{"formula": "tetradymite-type Bi2Te2Se", "sg": "#166", "xc": "HSE06", "theoretical bandgap [eV]": 0.71, "lab value": "band gap = 0.3 eV (kawazulite, rhombohedral tetradymite-type, single crystal, 295 K, infrared reflectance with Kramers-Kronig analysis)"}
{"formula": "monoclinic Mg2Nb2O7", "sg": "#15", "xc": "HSE06", "net magnetic moment μ [μB per atom]": 0.00}
{"formula": "tetragonal Sc2TcAg", "sg": "#123", "case": "spin-orbit: if heavy", "xc": "r²SCAN", "minimum over directions of the phonon-limited resistivity ρ at 300 K (r2SCAN, with SOC correction if any) [micro-ohm cm]": 8.80, "resistivity along the most resistive direction divided by that along the least resistive (r²SCAN, any spin-orbit correction included)": 3.32, "r2SCAN Ziman electron-phonon resistivity at 77 K, SOC-corrected where applicable [micro-ohm cm]": 2.57, "(1/ρ)(dρ/dT) of the phonon-limited resistivity at 300 K in r2SCAN with any SOC correction [% per K]": 0.363, "electron momentum relaxation time at 300 K (Drude model) [fs]": 15.3, "Drude plasma frequency calculated with r2SCAN [eV]": 4.41}
{"formula": "tetragonal Li16Cu5Al11", "sg": "#115", "xc": "r²SCAN", "polarised reflectance contrast ΔR at 633 nm [points]": 21, "a* minus b* in the CIE L*a*b* colour space": 45}
{"formula": "triclinic SrCdSn2O6", "sg": "#2", "case": "(001) face", "xc": "r²SCAN", "ionization potential (IP) [eV]": 4.80}
{"formula": "Cs2SnBr2F2", "sg": "Pnma", "xc": "r²SCAN", "cell volume per atom [Å3/atom]": 33.2}
{"formula": "tetragonal GeTe4", "sg": "#122", "case": "(332) face", "xc": "r2SCAN+rVV10", "surface energy γ [J m⁻²]": 0.33}
{"formula": "orthorhombic MnSiN2", "sg": "#29", "xc": "Boltzmann equation in r2SCAN", "fractional contribution of intermode tunnelling to κph at T = 300 K from the phonon Boltzmann equation in r2SCAN [%]": 0.99, "average phonon linewidth-to-frequency ratio at 300 K from the Boltzmann transport equation with r2SCAN [%]": 0.59}
{"formula": "double perovskite Ca2ScNbO6", "xc": "r²SCAN", "compression modulus [GPa]": 166}
{"formula": "tetragonal BeSiS3", "sg": "#122", "case": "(101) face", "xc": "r2SCAN+rVV10", "remark": "may be polar", "surface energy γ [J m⁻²]": 0.83}
{"formula": "Ac3GeSe2", "sg": "Immm", "xc": "r²SCAN", "electrical resistivity due to phonon scattering at 300 K in the direction of highest conductivity, calculated with r²SCAN [micro-ohm cm]": 26.18}
{"formula": "trigonal NaPrSnSeS2", "sg": "#156", "xc": "r2SCAN+rVV10", "remark": "4f levels left out", "theoretical bandgap [eV]": 1.45}
{"formula": "hexagonal CaCuP", "sg": "#194", "xc": "HSE06", "HSE06 Fermi surface complexity factor for electrons": 6.3, "HSE06 electron effective mass along the lightest direction [mₑ]": 0.68, "HSE06 electron effective mass along the heaviest direction [mₑ]": 0.76, "smallest HSE06 direct gap between the first and second conduction bands near the band edge [eV]": 0.08, "assured electron complexity factor (HSE06)": 6.3, "assured DOS mass md* for electrons from HSE06 [mₑ]": 2.51}
{"formula": "Mg2Cu3Al", "sg": "R-3m", "case": "spin-orbit: if heavy", "xc": "phonons alone in r2SCAN, at 300 K", "resistivity due to electron-phonon scattering at 300 K [micro-ohm cm]": 5.75, "r2SCAN electron mean free path at 300 K, including any spin-orbit correction [nm]": 23.4}
{"formula": "Pd5Al3", "sg": "Pbam", "xc": "r2SCAN with the coupling to phonons", "linear specific heat coefficient at the r2SCAN level [mJ/(mol K²)]": 8.34}
{"formula": "CrO2", "sg": "Pbcn", "xc": "r2SCAN+rVV10", "net magnetic moment μ [μB per atom]": 0.67, "lab value": "CrO2 (rutile, P42/mnm): saturation moment per atom = 0.69 μB"}
{"formula": "Be3MnS4", "sg": "I-42m", "xc": "HSE06", "theoretical bandgap [eV]": 3.47}
{"formula": "cubic IrPTe", "sg": "#198", "case": "(110) face", "xc": "r²SCAN", "surface energy γ [J m⁻²]": 1.48}
{"formula": "BeP2", "sg": "I-42d", "xc": "HSE06", "cell volume per atom [Å3/atom]": 14.1}
{"formula": "monoclinic HgGaAlSiAs4", "sg": "#7", "xc": "r2SCAN+rVV10", "cell volume per atom [Å3/atom]": 23.1}
{"formula": "3R-WSe2", "sg": "#160", "xc": "an optimally tuned hybrid with spin-orbit coupling", "theoretical bandgap [eV]": 1.23, "lab value": "WSe2 (P63/mmc): band gap = 1.2 eV (n-type)"}
{"formula": "trigonal Sc3As2Te", "sg": "#164", "xc": "r2SCAN+rVV10", "compression modulus [GPa]": 85}
{"formula": "orthorhombic BaMgTe2O7", "sg": "#40", "xc": "r2SCAN+rVV10", "net magnetic moment μ [μB per atom]": 0.00}
{"formula": "orthorhombic FeSbO3", "sg": "#36", "xc": "r2SCAN+U", "net magnetic moment μ [μB per atom]": 0.00}
{"formula": "cubic MnAl3N4", "sg": "#215", "xc": "r²SCAN", "compression modulus [GPa]": 193}
{"formula": "tetragonal BaPb3O", "sg": "#129", "xc": "r²SCAN", "net magnetic moment μ [μB per atom]": 0.00}
{"formula": "LT-TiPtGe", "case": "temperature: 300", "xc": "r²SCAN", "largest eigenvalue of κ_lat (r2SCAN, phonon BTE, T = 300 K) [W/mK]": 27.16, "κL (avg., isotopically pure, 300 K, r2SCAN-BTE) [W/mK]": 28.11, "4-phonon to total scattering rate ratio for heat-carrying modes (phonon BTE, r2SCAN, 300 K) [%]": 3.1, "cutoff MFP giving half of the total lattice thermal conductivity at 300 K by the BTE with the r2SCAN meta-GGA [nm]": 160.7, "a-axis lattice thermal conductivity at 300 K (r2SCAN, phonon BTE) [W/mK]": 27.16, "lattice contribution to the thermal conductivity along b at 300 K (Boltzmann transport, r2SCAN meta-GGA) [W/mK]": 27.16}
{"formula": "tetragonal Pb2MnO4", "sg": "#135", "xc": "r2SCAN+U", "net magnetic moment μ [μB per atom]": 0.00}
{"formula": "hexagonal Ba3La2Ge2Se4", "sg": "#194", "xc": "r2SCAN+rVV10, from the optical spectrum", "conduction-electron plasma energy [eV]": 2.28}
{"formula": "rhombohedral GaSi2As", "sg": "#160", "xc": "r²SCAN", "net magnetic moment μ [μB per atom]": 0.00}
{"formula": "trigonal LaSbSiO6", "sg": "#149", "case": "temperature: 300", "xc": "r²SCAN", "largest eigenvalue of κ_lat (r2SCAN, phonon BTE, T = 300 K) [W/mK]": 9.65, "κL (avg., isotopically pure, 300 K, r2SCAN-BTE) [W/mK]": 9.00, "4-phonon to total scattering rate ratio for heat-carrying modes (phonon BTE, r2SCAN, 300 K) [%]": 3.9, "cutoff MFP giving half of the total lattice thermal conductivity at 300 K by the BTE with the r2SCAN meta-GGA [nm]": 30.2, "a-axis lattice thermal conductivity at 300 K (r2SCAN, phonon BTE) [W/mK]": 9.65, "lattice contribution to the thermal conductivity along b at 300 K (Boltzmann transport, r2SCAN meta-GGA) [W/mK]": 9.65}
{"formula": "monoclinic Lu2Sc4SiS5", "sg": "#12", "xc": "r²SCAN", "shear modulus G [GPa]": 62, "Young's modulus (Y) [GPa]": 153}